First-principles data

orthorhombic NaOH, at a pressure of 6 GPa by PBE => V/N 9.1 Å³/atom [experimental value: NaOH (P21/m) at ambient pressure: volume = 10.98 Å³/atom (diffraction)]
CsTlTiCl6 (P3m1) by PET-MAD-S 1.6 (machine-learned potential) => V/N 28.8 Å³/atom